DFT results

[DFT-LDA] ordered Zr0.5Ti0.5O2 (space group I-4m2, No. 119): E_f = -3.6 eV per atom [measured: ZrTiO4 (Pbcn): formation enthalpy -2024.1 kJ/mol (298 K)]
[r2SCAN+rVV10] BiSbTe3 (space group R3m, No. 160), 2D sheet, 3 layers thick (remark: doubtful): electron affinity = 4.4 eV
[GGA-PBEsol] Zr3Ta3Al2C4 (space group P-3m1, No. 164), neutral zirconium vacancy (6-fold site), supercell size: 36 atoms, reference: pure elements: ΔEf = 6.4 eV
[HSE06@PBE] 3C-silicon carbide (space group F-43m, No. 216): theoretical bandgap energy = 2.3 eV [measured: band gap 2.23 eV (3C, 300 K)]
[DFT-LDA] rock-salt manganese(II) oxide (space group Fm-3m, No. 225) (remark: not the ground state): volume = 10 A^3/atom [measured: volume 10.99 Å³/atom (diffraction)]
[PET-OMAD-S (machine-learned potential)] GaAlAsSb (space group R3m, No. 160) (remark: without LO-TO splitting): ω_max(Γ) = 350 cm-1
[LAK] Mg3FeSi2O8 (space group Pmc21, No. 26): highest spin moment of any atom = 3.669 μ_B
[HSE06@PBE] Mg3STe2(11-20) slab (space group P3m1, No. 156), 8.7 Å slab: theoretical bandgap energy = 3.2 eV
[HSE06@PBE] Ta3NbN4O4 (space group Cm): theoretical bandgap energy = 3.4 eV
[r²SCAN] NiS, (001) film, about 14 Å thick, with O for the outermost S: theoretical bandgap energy = 0.0 eV
[HSE] carbon(111) slab (space group Fd-3m, No. 227), H-passivated thin film, t = 16.4 Å: theoretical direct band gap = 3.241 eV [measured: bulk C (diamond, Fd-3m): smallest direct gap 7.3 eV (298 K)]
[GGA-PBEsol] Ga3Al3N4P2 (space group Cm, No. 8), carbon at the phosphorus position (next to 2 Al and 2 Ga), 25% C substitution: lattice parameter a = 12.44 Å, lattice constant b = 3.237 Å, cell parameter along the c axis = 7.968 Å, average distance from the dopant site to its 4 nearest neighbors = 1.962 Å, relative change in mean atomic volume = -4.979 %
[MACE-MPA-0 (machine-learned potential)] CdHgSTe(11-20) slab (space group R3m, No. 160), 8.7 Å slab: specific surface energy = 0.1 J/m^2
[rigid-ion Morse (force field)] MgZnO2 (space group R-3m), (11-20) surface, 9.0 Å film: specific surface energy = 2.0 J/m^2
[GGA-PBE] Bi4Sb4SeS3Te8, 2D sheet (remark: doubtful: it includes the strain energy of another functional's geometry): E_mix (reference: BiSbSeTe2 and BiSbSTe2 sheets of the same type) = -0.317 meV per atom
[HSE] TiGeO4 (space group Cmmm, No. 65): theoretical bandgap energy = 2.8 eV
[BLYP] SnPtTe4, (110) slab, thickness ≈ 11 Å, indexed as {100} in the underlying cubic cell, Hf substituted for the outermost Pt: ionization potential = 4.6 eV
[GGA-PBE] PtPdSi (space group I-4m2, No. 119): near-Fermi-level density of states (DOS, window half-width ≈ 0.4 eV) = 0.394 states/eV per atom
[GGA-PBEsol] Ga3As2Sb (space group P3m1, No. 156), tin at the antimony position (site 1 of 2), substituted fraction x = 1/6 (remark: doubtful): net spin magnetisation per cell = 0.337 μ_B, highest spin moment of any atom = 0.056 μ_B
[GGA-PBEsol] CdMgSSe(11-20) slab (space group R3m, No. 160), 6.2 Å slab: electron affinity = 3.7 eV
[GGA-PBEsol] TaNb2V3N6 (space group P-6): near-Fermi-level density of states (DOS, window half-width ≈ 0.4 eV) = 0.236 states/eV per atom, energy relative to the composition-weighted average of TaVN2 and NbVN2 in their P-6 forms = 3.673 meV per atom
[GGA-PBEsol] orthorhombic platinum silicide(010) slab, 5.5 Å slab: near-Fermi-level density of states (DOS, window half-width ≈ 0.4 eV) = 0.428 states/eV per atom
[r²SCAN] silver indium telluride(110) slab (space group I-42d, No. 122), 9.3 Å slab (remark: doubtful: it includes the strain energy of another functional's geometry): specific surface energy = 0.3 J/m^2
[PBE+D3(BJ)] ordered NbBr1.5Cl2.5 (space group P1, No. 1): GH = 8.20 GPa, Hill Young's modulus EH = 20.99 GPa, ω_max(Γ) of the simulation cell = 368.7 cm-1, energy relative to the composition-weighted average of NbCl4 and NbBr4 in their C2/m forms = 12.34 meV per atom
[GGA-PBE] MoRuP (space group P-62m): lattice parameter a = 6.062 Å, cell parameter along the c axis = 3.878 Å, density = 9.201 g cm⁻³, mean nearest-neighbour distance = 2.357 Å, minimum interatomic distance = 2.271 Å
[GGA-PBEsol] magnesium telluride, (11-20) slab, around 9 Å in thickness: lattice parameter a = 7.415 Å, lattice constant b = 7.901 Å, mean nearest-neighbour distance = 2.738 Å, geometric thickness (center to center of the outermost atoms) = 7.262 Å
[GGA-PBE] ordered Ga0.5Al0.5N(11-20) slab (space group P3m1, No. 156), 4.8 Å slab: specific surface energy = 2.0 J/m^2
[Stillinger-Weber (force field)] Hg2Zn2SeSTe2 (space group Pm, No. 6): K0 = 64 GPa
[HSE] ordered Ge0.75Si0.25O2 (space group C2, No. 5), neutral germanium vacancy (site 2 of 2), 24-site supercell: theoretical gap between the highest occupied and lowest unoccupied levels = 2.574 eV, net spin magnetisation per cell = 4 μ_B, highest spin moment of any atom = 0.859 μ_B
[r²SCAN] ordered Ge0.625Si0.375 (space group P3m1, No. 156), antimony at the silicon position (site 3 of 3), 8.33% Sb substitution: lattice parameter a = 3.978 Å, cell parameter along the c axis = 12.92 Å, average distance from the dopant site to its 4 nearest neighbors = 2.625 Å, relative change in mean atomic volume = 2.362 %
[GGA-PBE] L10 NiPd(110) slab, 5.8 Å slab: specific surface energy = 1.7 J/m^2
[DFT-LDA] alpha-magnesium chloride: volume = 21 A^3/atom [measured: volume 21.88 Å³/atom (diffraction)]